ReWS3Se in P3m1 | rVV10 | minimum optical phonon frequency ω_min at the Γ point (imaginary modes negative): 21.51 1/cm
MgSi2O5 in Cmcm | r²SCAN | minimum optical phonon frequency ω_min at the Γ point (imaginary modes negative): 156.8 1/cm
Ba2CoAgC in P4/mmm | vdW-DF2 | minimum optical phonon frequency ω_min at the Γ point (imaginary modes negative): 40.23 1/cm
La3Y3Bi3Te2Se in Cm, at p = 2 GPa | PET-MAD-S 1.6 (machine-learned potential) | minimum optical phonon frequency ω_min at the Γ point (imaginary modes negative): 40.64 1/cm
1T-SnSe2 in P-3m1, -1% uniaxial strain along [0001] | rev-vdW-DF2 | minimum optical phonon frequency ω_min at the Γ point (imaginary modes negative): 121.5 1/cm | isotropic average of the lattice thermal conductivity tensor at room temperature: 4.727 W m-1 K-1 | κ_L (⊥ c, 300 K): 6.457 W m-1 K-1 | lattice thermal conductivity parallel to c (300 K): 1.268 W m-1 K-1 | lattice thermal conductivity (κ_xx + κ_yy + κ_zz)/3 at room temperature with one isotope per element: 4.797 W m-1 K-1 [experimental value: unstrained SnSe2 (P-3m1): thermal conductivity 6.9 W/(m K) (single crystal, in the basal plane, 300 K, laser flash), thermal conductivity 0.9 W/(m K) (single crystal, along c, 300 K, laser flash)]
Zr3TiSe8 in R-3m | rVV10 | minimum optical phonon frequency ω_min at the Γ point (imaginary modes negative): -67.99 1/cm
HfAsN in P4/nmm | HSE06 | minimum optical phonon frequency ω_min at the Γ point (imaginary modes negative): -270.3 1/cm
AgInTe2O8 in C2/m, +3% biaxial strain in the (001) plane, other dimensions held | GGA-PBEsol | minimum optical phonon frequency ω_min at the Γ point (imaginary modes negative): 45.58 1/cm
MgLa2FeO6 in R-3 | r²SCAN (remark: doubtful) | minimum optical phonon frequency ω_min at the Γ point (imaginary modes negative): -341.0 1/cm
WCo3Al2 in P4/mmm, +0.75% biaxial strain parallel to (001) | HSE06 | minimum optical phonon frequency ω_min at the Γ point (imaginary modes negative): 120.6 1/cm
cubic perovskite SrFeO3 in Pm-3m | r²SCAN | minimum optical phonon frequency ω_min at the Γ point (imaginary modes negative): 168.9 1/cm
Ta2Zr2GeSi in P4mm | r²SCAN | minimum optical phonon frequency ω_min at the Γ point (imaginary modes negative): 45.01 1/cm
Ti2Sn3S4Se6 in P3m1 | PET-OMat-S+D3(BJ) (machine-learned potential) | minimum optical phonon frequency ω_min at the Γ point (imaginary modes negative): -67.50 1/cm
RbIrS2 in R-3m | LDA | minimum optical phonon frequency ω_min at the Γ point (imaginary modes negative): 88.54 1/cm
HfZrS2Se2 in C2/m | r2SCAN+rVV10 | minimum optical phonon frequency ω_min at the Γ point (imaginary modes negative): 58.98 1/cm
W2AuPd3 in Pmm2 | r²SCAN | minimum optical phonon frequency ω_min at the Γ point (imaginary modes negative): 69.88 1/cm